1. Ti2CuCo3 [P3m1], external pressure of 4.5 GPa: GAM (remark: doubtful) atomic volume 12.9 A^3/atom
2. BaMg2O3 [Immm]: rigid-ion Morse (force field) atomic volume 13.3 A^3/atom
3. TiW4 [I4/m]: PET-OMat-S (machine-learned potential) atomic volume 16.1 A^3/atom
4. Ti4Sn3SrO12 [Amm2], uniaxial strain ∥ [010]: -0.5%: DFT-r2SCAN atomic volume 13.3 A^3/atom
5. Rb2KAg3Sb2 [R-3m], -1% biaxial strain in the (10-10) plane: DFT-PBEsol atomic volume 31.7 A^3/atom
6. Sc4Ru3Pd [I41/amd]: DFT-PBEsol atomic volume 16.1 A^3/atom
7. PdGaAu2Zr8 [P422]: DFT-PBEsol atomic volume 20.1 A^3/atom
8. plutonium trichloride (PuCl3) [P63/mmc]: SevenNet-l3i5 (machine-learned potential) atomic volume 23.6 A^3/atom [experimental value: PuCl3 (P63/m): volume = 24.99 Å³/atom (diffraction)]
9. Sn2SrBa2O7 [I4/mmm], external pressure of 15 GPa: DFT-PBEsol atomic volume 13.6 A^3/atom
10. titanium monosulfide (TiS) [P-6m2]: LAK atomic volume 15.3 A^3/atom [experimental value: TiS (R-3m): volume = 14.86 Å³/atom (diffraction)]
11. CoMn [Pm-3m]: SevenNet-0 (machine-learned potential) atomic volume 10.8 A^3/atom
12. Nb2CrFe3 [P63/mmc], +2.4% uniaxial strain along [0001]: DFT-r2SCAN (remark: doubtful) atomic volume 13.9 A^3/atom
13. Ac2SeTeBr2 [P-3m1]: DFT-PBEsol atomic volume 30.3 A^3/atom
14. Zr4CrN5 [R-3m], +2.4% uniaxial strain along [0001]: PET-OMat-S (machine-learned potential) atomic volume 11.5 A^3/atom
15. PbFCl-type ErOCl: DFT-r2SCAN (remark: doubtful: the cell isn't fully relaxed) atomic volume 16.5 A^3/atom
16. WNi2 [Cmcm], -2% biaxial strain in the (001) plane: MACE-MPA-0 (machine-learned potential) atomic volume 12.2 A^3/atom
17. Al5Ni2Co2W [R3m]: DFT-PBEsol atomic volume 12.3 A^3/atom
18. AgCu3V6 [Amm2], +1% equibiaxial strain in (100): SevenNet-0 (machine-learned potential) (remark: doubtful: it relaxed to a cell whose proportions differ from the given one's by over 8%) atomic volume 13.7 A^3/atom
19. Sn3TiSSe7 [P3m1], external pressure of 3 GPa: r²SCAN+D3(BJ) atomic volume 23.0 A^3/atom
20. copper metasilicate (CuSiO3) [Pmma], -1.6% equibiaxial strain in (001): r²SCAN+D3(BJ) (remark: not the ground state) atomic volume 11.1 A^3/atom [experimental value: unstrained CuSiO3 (R-3): volume = 15.50 Å³/atom (diffraction)]
21. AlLu3O [Pm-3m]: DFT-PBEsol atomic volume 18.9 A^3/atom
22. L10 NiFe [P4/mmm], uniaxial strain ∥ [001]: +2.4%: r²SCAN-L atomic volume 11.3 A^3/atom [experimental value: unstrained NiFe (P4/mmm): volume = 11.49 Å³/atom (diffraction)]
23. ScGe2SbTe5 [P3m1], -1% equibiaxial strain in (0001): rev-vdW-DF2 atomic volume 28.8 A^3/atom
24. BiPtBaO6 [P-31m]: SevenNet-l3i5 (machine-learned potential) atomic volume 16.9 A^3/atom